First-principles data

Calculations on Si2N2O [#36] with MACE-MPA-0 (machine-learned potential) yield a volume of 12.2 Å³/atom. Experimentally, it has a volume of 11.81 Å³/atom (diffraction).
Calculations on Pt3Cr [#139] with PBEsol+DMFT yield a largest lasting moment of a d shell in the paramagnet of 3.223 μB and a largest instantaneous moment of a d shell of 3.545 μB.
Calculations on CoZrSi [#62] (+2.4% biaxial strain in the (010) plane, other dimensions held) with r2SCAN+rVV10 yield a density of states within about 0.4 eV of the Fermi level of 0.671 states/eV per atom, an energy relative to the unstrained cell of 20.78 meV/atom and a mean in-plane stress, positive in tension of 8.997 GPa.
With PBEsol, we obtain for AuRhGeS4 [Imma] a formation energy of -0.41 eV/atom.
With r2SCAN, we obtain for Rh5HfY4 [#123] a volume of 19.4 Å³/atom.
Calculations on Co2PtNi2Al5 [I4mm] with MACE-MPA-0 (machine-learned potential) yield a bulk modulus of 178 GPa.
Calculations on Y2Si2O7 [#227] with PBEsol yield a volume of 10.1 Å³/atom. When Y2Si2O7 (C2/m) is measured, the volume is 12.92 Å³/atom (280 K, diffraction).
With r2SCAN, we obtain for SnTaBa2O6 [#123] a density of 7.668 g/cm³, a mean distance to the nearest neighbour of 2.212 Å, a lattice constant a of 4.153 Å, a lattice constant c of 8.417 Å and a mean distance from the Ta site to its 6 nearest neighbours of 2.037 Å.
With AM05+U, we obtain for ordered Ba0.25Sr0.75O [#221] a calculated band gap of 2.42 eV.
Calculations on IrNO2F6 [#65] with LDA yield a density of states within about 0.2 eV of the Fermi level of 0.704 states/eV per atom, a spin polarisation near the Fermi level of -99.85 % and a largest spin moment on one atom of 1.165 μB.
Calculations on Pb2BeMgP4 [#82] with r2SCAN yield a calculated smallest direct gap of 0.526 eV.
Calculations on ordered Bi2S0.5Te2.5 [#8] with MACE-MPA-0+D3(BJ) (machine-learned potential) yield a lowest optical phonon at the zone centre (negative if imaginary) of 36.11 cm⁻¹.
Calculations on β-oxygen (O) (+1% biaxial strain in the (0001) plane) with LDA yield a volume of 14.6 Å³/atom.
With rev-vdW-DF2, we obtain for β-TeO2 [#61] (at 4 GPa) a calculated smallest direct gap of 2.025 eV. When TeO2 (Pbca) at ambient pressure is measured, the optical gap is 3.7 eV (optical absorption).
With LDA, we obtain for Pt2Mo-type Ni2V (+1.2% biaxial strain in the (001) plane) a density of states within about 0.2 eV of the Fermi level of 0.900 states/eV per atom and a mean Fermi velocity of 3.390 10⁵ m/s.
With LDA (VWN), we obtain for Cd3SnSe4 [#139] (-3% biaxial strain in the (001) plane) a density of states within about 0.2 eV of the Fermi level of 0.191 states/eV per atom.
With r2SCAN+D3(BJ), we obtain for SnTiHfS6 [#8] a density of 4.586 g/cm³, a mean distance to the nearest neighbour of 2.469 Å, a lattice constant a of 13.31 Å, a lattice constant b of 3.563 Å, a lattice constant c of 8.490 Å and a β of the conventional cell of 104.9 °.
With PBEsol, we obtain for CoCr2Se4 [C2/m] (+1.5% biaxial strain in the (001) plane) a density of states within about 0.2 eV of the Fermi level of 0.429 states/eV per atom, a spin polarisation near the Fermi level of 55.49 %, a largest spin moment on one atom of 2.844 μB, an energy relative to the unstrained cell of 3.186 meV/atom and a mean in-plane stress, positive in tension of 2.072 GPa.
With PBEsol, we obtain for PbTlGeO3F [#187] (at 10 GPa) a volume of 16.8 Å³/atom.
With PBEsol, we obtain for Ga2AlB2As5 [P1] (Cm order with 42% unlike pairs) a volume of 18.8 Å³/atom.
With r2SCAN, we obtain for WTiZr2N4 [#12] (-0.5% biaxial strain in the (100) plane) a longest distance from Zr to its first shell of neighbours of 2.273 Å and a strain normal to the (100) plane of 0.462 %.
Calculations on As3AuO6 [C2/m] (at 2 GPa) with HSE06 yield a calculated smallest direct gap of 2.706 eV and a median energy of the optical transitions of 8.146 eV.
Calculations on AuKCl4 [#15] with WC yield a calculated band gap of 1.87 eV.
With r2SCAN, we obtain for AlIn3Ga4N6Sb2 [Pm] a formation energy of -0.20 eV/atom.
Calculations on In2Cu2Rh4BC [#139] (+6.75% shear strain between [110] and [001]) with r2SCAN yield a mean distance to the nearest neighbour of 2.159 Å, a shortest distance from Cu to its first shell of neighbours of 1.971 Å and a longest distance from Cu to its first shell of neighbours of 2.050 Å.
With MACE-MPA-0 (machine-learned potential), we obtain for HfCaN2O8 [#147] a volume of 11.3 Å³/atom.
With PBEsol, we obtain for AlGa2N2P [#156] (at 5 GPa) a volume of 13.2 Å³/atom.
With r2SCAN, we obtain for SnInAg [#160] a volume of 23.5 Å³/atom.
Calculations on SnCuHf [#194] with PBEsol yield a volume of 17.7 Å³/atom.
With AM05, we obtain for ZnPtY2 [#123] a density of states within about 0.2 eV of the Fermi level of 0.608 states/eV per atom and a mean Fermi velocity of 4.495 10⁵ m/s.
With PBEsol, we obtain for Pt4FeNi3 [#123] an elastic constant C13 of 190.7 GPa, an elastic constant C33 of 319.6 GPa, an elastic constant C44 of 131.9 GPa, a largest spin moment on one atom of 2.902 μB, a Poisson's ratio (Hill average) of 0.310 and a longitudinal speed of sound in a polycrystal of 4.881 km/s.
With WC, we obtain for SrMgCu2As2 [P-3m1] (remark: doubtful: it includes the strain energy of another functional's geometry) a formation energy of -0.60 eV/atom.